| Formula | Space group | Case | Method | Remark | Result | experiment |
|---|---|---|---|---|---|---|
| CaNd₃Sc₄Te₈ | R3̄m | (123̄2)-oriented surface | r²SCAN | - | surface energy per unit area 0.60 J/m^2 | - |
| bixbyite Y₂O₃ | - | window: 120 400 | r²SCAN | - | frequency of the most intense Raman mode in the 120–400 cm⁻¹ range 375 1/cm; absolute Raman efficiency of the dominant line in the 120–400 cm⁻¹ window 140.6 10⁻⁹ per cm and steradian; total Raman dS/dΩ (non-LO modes, 120–400 cm⁻¹) 176.2 10⁻⁹ per cm and steradian; area of the most intense Raman band in the 120–400 cm⁻¹ range as a percentage of the full-spectrum area 69 %; maximum phonon frequency ω_max at the Gamma point (no NAC) 592 1/cm | highest zone-centre phonon = 592 cm⁻¹ (powder, Raman) |
| Pt₂MoO₄ | P2/c | - | r²SCAN | - | formation energy -1.30 eV atom⁻¹ | - |
| RhIr₂ | Pnma | - | r²SCAN | - | TDDFT reflectance at 58.4 nm 30.0 %; TDDFT reflectance at 30.4 nm 2.95 %; TDDFT absorption depth at 58.4 nm 3.5 nm; TDDFT absorption depth at 30.4 nm 12.3 nm | - |
| PbSn₂GeTe₄ | Cm | - | r²SCAN+rVV10 | - | lattice contribution to the thermal conductivity at room temperature, maximized over direction (Boltzmann equation, r2SCAN functional) 1.26 W/(m·K) | - |
| Sc₂NbMo₂C₄H | R3̄m | - | PBEsol | - | formation energy -0.44 eV atom⁻¹ | - |
| TlYSe4 | I4/mcm | (001) surface | r²SCAN+rVV10 | - | surface energy per unit area 0.29 J/m^2 | - |
| SrNd₃Te₄ | R3̄m | - | r²SCAN | 4f moments left out | magnetization M 0.00 μ_B/atom | - |
| TbReCo | Cmcm | - | r²SCAN | 4f moments left out; the magnetic order is undecided | maximum on-site magnetic moment 1.53 Bohr magnetons; saturation magnetic polarisation J_s 0.02 T; absolute value of the spin polarization at E_F 12 %; min(E_non-FM) − E_FM -19 meV per magnetic atom | - |
| HgZnSi₂As₄ | I4̄2m | (102)-oriented surface | r²SCAN | - | surface energy per unit area 0.51 J/m^2 | - |
| K₂HgTiO₄ | Pnma | - | HSE06+D3 | - | average volume per atom 16.4 Å³/atom | - |
| W₂Si₃As₃S₄ | P6̄ | - | r²SCAN+D4 | - | mass per unit volume 5.22 g/cm³; energy relative to competing phases 23 meV atom⁻¹ | - |
| Ni4TaNb4Sb3O24 | P1 | gap: HSE06, wavelength: 193, period: 100, width: 30, height: 150 | Meep, on r²SCAN+U with the gap of HSE06 | - | wire grid polariser extinction ratio (ER) at 193 nm 47.1 dB; wire grid polariser transmission at 193 nm 27 % | - |
| Ta₂CoNi₄ | C2/m | - | r²SCAN | - | average volume per atom 12.4 Å³/atom | - |
| Be₅Te₄S | Cc | - | r²SCAN+rVV10 | - | average volume per atom 20.6 Å³/atom | - |
| In₂Al₃As₅ | C2 | - | r²SCANh | - | calculated minimum direct energy gap 2.05 eV; calculated band gap with SOC 1.95 eV; mass per unit volume 4.60 g/cm³; energy relative to competing phases 4 meV atom⁻¹ | - |
| NbTeCl₃OF₄ | Cm | - | r²SCAN+rVV10 | - | G 16 GPa; Young's modulus (Y) 39 GPa | - |
| RbK3Ta4O12 | P4/mmm | - | DD-RSH-CAM with spin-orbit coupling | - | calculated band gap 4.52 eV | - |
| MoRuB₄ | Pmma | - | r²SCAN | - | G 246 GPa; Young's modulus (Y) 583 GPa | - |
| MnFeCo₄ | P3m1 | - | r²SCAN | - | mass per unit volume 8.35 g/cm³; energy relative to competing phases 14 meV atom⁻¹; cohesive energy (E_coh) 4.61 eV atom⁻¹; N(E_F) 0.62 per eV per atom | - |
| KBaPb₂Hf₂TiTaS₁₂ | P1̄ | - | r²SCAN | - | mass per unit volume 5.54 g/cm³; energy relative to competing phases 25 meV atom⁻¹; cohesive energy (E_coh) 4.95 eV atom⁻¹ | - |
| Ba6Gd2Te3O18 | I4/mmm | - | r²SCAN | the magnetic order is undecided | maximum on-site magnetic moment 6.82 Bohr magnetons; saturation magnetic polarisation J_s 0.00 T; min(E_non-FM) − E_FM 0.0 meV per magnetic atom | - |
| BeI2 | Pna21 | - | r²SCAN | - | calculated minimum direct energy gap 4.99 eV | - |
| MnAlSi | P4/nmm | - | r²SCAN | - | G 158 GPa; Young's modulus (Y) 369 GPa | - |
| Ta₃C₂P | R3m | - | r²SCAN | - | mass per unit volume 13.17 g/cm³; energy relative to competing phases 46 meV atom⁻¹; cohesive energy (E_coh) 7.84 eV atom⁻¹; N(E_F) 0.25 per eV per atom | - |
| AgHg₂GaSCl₃ | P1̄ | - | HSEsol | - | calculated band gap 1.92 eV | - |
| Fe₂CoNi | Fm3̄m | - | r²SCAN | - | G 48 GPa; Young's modulus (Y) 132 GPa | - |
| LiInSb₄ | F222 | - | r²SCAN+rVV10 | - | mass per unit volume 5.44 g/cm³; cohesive energy (E_coh) 2.75 eV atom⁻¹ | - |
| cubic Laves phase ThOs₂ | - | - | r²SCAN | - | majority-minus-minority spin polarisation of the current 0.00 %; minimum plasma frequency over all directions 2.69 eV; largest principal plasma frequency 2.69 eV; ρλ product 19.1 10⁻¹⁶ Ω m²; (ρλ)_min (best transport axis) 19.1 10⁻¹⁶ Ω m²; resistivity times electron mean free path along the axis where the product is largest 19.1 10⁻¹⁶ Ω m² | - |
| Sc₃ZrTc₈ | P3m1 | (0001)-oriented surface | r²SCAN | - | surface energy per unit area 2.35 J/m^2 | - |
| LiYB₄ | Cmmm | spin-orbit: if heavy | r²SCAN | - | minimum over directions of the phonon-limited resistivity ρ at room temperature (r2SCAN, with SOC correction if any) 19.38 μΩ-cm; r2SCAN electrical resistivity anisotropy ratio (max/min, including any SOC correction) 2.83; electrical resistivity due to phonon scattering at 77 K in the Ziman approximation, using r2SCAN with any correction for spin-orbit interaction 1.18 μΩ-cm; phonon-limited TCR at room temperature 0.573 % per K; Drude momentum relaxation time of electrons at room temperature in r2SCAN, with any spin-orbit coupling correction included 9.3 fs; Drude plasma frequency from r2SCAN, SOC-corrected where applicable 4.04 eV | - |
| NaMgBi | P4/nmm | - | r²SCAN+rVV10 | - | magnetization M 0.00 μ_B/atom | - |